DFT results

- orthorhombic HgNb$_{15}$N$_{16}$ (Fmm2): r2SCAN meta-GGA ΔH$_f$ -1.10 eV per atom
- ZrOTe (P4/nmm): HSE06 hybrid DFT calculated band gap E$_g$ 1.31 eV
- hexagonal Mn$_6$Si$_2$B (P$\bar{6}$2m): r2SCAN meta-GGA largest atomic magnetic moment 3.05 μB, net magnetization 1.92 T, abs(P(E$_F$)) 1 %, min(E$_{non}$-FM) − E$_{FM}$ 32 meV per magnetic atom
- LiSiBO4 (I-4): r2SCAN+rVV10 magnetization M 0.00 μB/atom
- Ti2Ni3Ge (P63/mmc): r2SCAN meta-GGA B$_0$ 187 GPa
- trigonal YBi$_4$Te$_7$ (P$\bar{3}$m1), neutral missing bismuth atom: r2SCAN+rVV10 vacancy-induced change in total magnetic moment 0.00 μB
- Mg3BN3 (P63/mmc): r2SCAN+rVV10 equilibrium crystal shape (ECS) elongation 1.99, flatness of the crystal's equilibrium form 1, percentage area of the main crystallographic form in the equilibrium habit 48 %, surface energy weighted by Wulff facet area fractions 1.52 J m-2, energy of formation of a 5 nm nanocrystal -0.909 eV per atom, sphericity (Wulff construction) 0.90
- tetragonal K$_2$AuI (I4$_1$/amd): r2SCAN+rVV10 B$_0$ 14 GPa
- orthorhombic Ho$_2$Te$_5$ (Cmcm): rev-vdW-DF2 atomic volume 29.1 A^3/atom
- CaCu5-type YNi$_5$: r2SCAN meta-GGA shear modulus G 79 GPa, elastic modulus (E) 204 GPa
- tetragonal Cu$_3$BS$_4$(111) surface (I$\bar{4}$2m): r2SCAN meta-GGA E$_{surf}$ 0.56 J m-2
- cubic LiCa$_{26}$O$_{27}$ (Fm$\bar{3}$m): r2SCAN meta-GGA theoretical density 3.32 g/cm^3, formation energy ΔE$_{cp}$ relative to the most competing phases 25 meV/atom, atomization energy per atom 5.58 eV per atom, density of states at the Fermi level 0.26 per eV per atom
- AcSnSe3 (P21/c): r2SCAN+rVV10 theoretical density 6.43 g/cm^3, formation energy ΔE$_{cp}$ relative to the most competing phases 110 meV/atom, atomization energy per atom 4.40 eV per atom
- cubic erbium pyrogermanate: HSE06 hybrid DFT (remark: without spin-orbit coupling) HSE06 Fermi surface complexity factor for electrons 1, smallest principal electron effective mass (HSE06) 0.34 m_e, HSE06 electron effective mass along the heaviest direction 0.34 m_e, minimum vertical separation between the two lowest conduction bands near the CBM (HSE06) 1.5 eV, assured electron Fermi-surface complexity factor N$_v$*K* at the HSE06 level 1, assured DOS mass m$_d$* for electrons from HSE06 0.34 m_e
- erbium hafnate pyrochlore: r2SCAN meta-GGA (remark: 4f moments left out) magnetization M 0.00 μB/atom
- rhombohedral SrBiFeTiO$_6$ (R3), neutral missing titanium atom: r2SCAN+U vacancy-induced change in total magnetic moment 0.00 μB
- U2ScNi9 (R3m), no spin: r2SCAN meta-GGA theoretical density 10.96 g/cm^3, atomization energy per atom 4.97 eV per atom, density of states at the Fermi level 1.022 per eV per atom
- tetragonal HgBeSe$_2$ (P$\bar{4}$m2), neutral missing mercury atom: r2SCAN+rVV10 vacancy-induced change in total magnetic moment 0.86 μB
- rhombohedral Pd$_7$WSe$_{16}$ (R$\bar{3}$): r2SCAN+rVV10 theoretical density 7.70 g/cm^3, formation energy ΔE$_{cp}$ relative to the most competing phases 79 meV/atom, atomization energy per atom 3.73 eV per atom, density of states at the Fermi level 0.45 per eV per atom
- rhombohedral Y$_2$Co$_{15}$Ga$_2$(01$\bar{1}$2) surface (R$\bar{3}$m): r2SCAN meta-GGA work function Φ 3.92 eV
- HfTi3 (P6/mmm), (10-11) surface: r2SCAN+rVV10 E$_{surf}$ 2.49 J m-2
- Cu8Mg16In7WSe32 (P1): r2SCAN+rVV10 (remark: the magnetic order is undecided) magnetization M 0.00 μB/atom
- orthorhombic DyY$_2$Ni (Pnma): r2SCAN meta-GGA (remark: 4f moments left out) magnetization M 0.17 μB/atom
- tetragonal As$_2$OS$_2$ (P4/nmm): HSE06 hybrid DFT calculated direct band gap 0.16 eV
- monoclinic La$_2$MnTiO$_6$ (P2$_1$/c): r2SCAN+U B$_0$ 159 GPa
- orthorhombic Pd$_2$S (Cmcm): r2SCAN meta-GGA shear modulus G 17 GPa, elastic modulus (E) 45 GPa
- B1 lanthanum antimonide, ISPIN = 1: r2SCAN+rVV10 ΔH$_f$ -1.52 eV per atom; vs experiment: LaSb (Fm-3m): formation enthalpy -261.1 kJ/mol (300 K, direct-reaction isoperibol calorimetry)
- orthorhombic W$_2$NiB$_2$(112) surface (Immm): RPBE H adsorption energy (RPBE) -0.67 eV
- orthorhombic BeHf$_6$N$_4$(013) surface (Cmcm): r2SCAN meta-GGA E$_{surf}$ 2.13 J m-2
- orthorhombic InSbSe$_3$ (Pnma), silicon-on-indium substitution: the study of a defect (r2SCAN, against HSE06's band edges) formation energy of the defect with the Fermi level at mid-gap, under growth conditions that favour it 0.23 eV
- HgAu2SnSeS3 (Cm): r2SCAN+rVV10 ΔH$_f$ -0.15 eV per atom
- wurtzite-derived magnesium germanium nitride, face: (1 0 0): a search for surface states (r2SCAN+rVV10) calculated electronic gap of the surface 1.81 eV